Computed values

| Crystal | Symmetry | Functional | Remark | E_f [eV atom⁻¹] | experimental value |
|---|---|---|---|---|---|
| Mn₂Fe₅Co₃ | P2/m | PBEsol | doubtful | 0.03 | - |
| InSnS | R3̄m | rev-vdW-DF2 | - | -0.29 | - |
| PbS (lead(II) sulfide) | I4/mmm | RPA@r2SCAN | doubtful: it includes the strain energy of another functional's geometry | -0.63 | PbS (Fm-3m): formation enthalpy = -98 kJ/mol (give or take 0.023, at 298 K, by oxide melt solution calorimetry) |
| Co₃Ni₅Ge₄ | P3m1 | SevenNet-l3i5 (machine-learned potential) | - | -0.24 | - |
| CoAg | P4/nmm | LDA | - | 0.23 | - |
| LaPt2Al2 | P4/nmm | MS-B86bl | - | -1.14 | - |
| Co₂AgNi | P4/mmm | RPA@PBEsol | doubtful: it includes the strain energy of another functional's geometry | 0.28 | - |
| LaZr₂Al | Cmcm | r2SCAN | - | -0.18 | - |
| Ta₃W₃Ti₂ | Immm | HSE06 | - | -0.03 | - |
| HfPtSe4 | C2/m | rev-vdW-DF2 | - | -0.77 | - |
| LaGeTaO₆ | P4₂nm | PBEsol | - | -2.62 | - |
| CuS | C2/m | LDA | doubtful: it relaxed to a cell whose proportions differ from the given one's by over 8% | -0.24 | CuS (covellite, P63/mmc): formation enthalpy = -54.6 kJ/mol (298.15 K) |
| NaHTe | P2₁/m | PBEsol | - | -0.37 | - |
| ordered Ba₁.₅Sr₀.₅GeO₃ | P3̄m1 | HSE06 | - | -2.37 | - |
| ordered Hf₀.₅Zr₀.₅N | Pmmn | PBEsol | - | -1.98 | - |
| BaYPb | I4/mmm | PET-MAD-S 1.6 (machine-learned potential) | - | -0.68 | - |
| Ru₄Au₅ | I4/mmm | SevenNet-l3i5 (machine-learned potential) | - | 0.22 | - |
| CaLaGaGe | Amm2 | r2SCAN+SOC | doubtful: it includes the strain energy of another functional's geometry | -0.79 | - |
| Cd3Zn3SSe5 | P3m1 | vdW-DF-cx | - | -0.58 | - |
| Bi₂LaInO₆ | R3 | PBEsol | - | -1.90 | - |
| Cu₄UO₅ | I4/m | LDA | doubtful: it includes the strain energy of another functional's geometry | -1.48 | - |
| Fe4Co4PtNi | Amm2 | r2SCAN | doubtful: it includes the strain energy of another functional's geometry | -0.06 | - |
| TlTaF₆ | R3̄ | HSE06 | doubtful: it relaxed to a cell whose proportions differ from the given one's by over 8% | -3.10 | - |
| VSn3Se8 | P-3m1 | r2SCAN+D3(BJ) | doubtful: it includes the strain energy of another functional's geometry | -0.50 | - |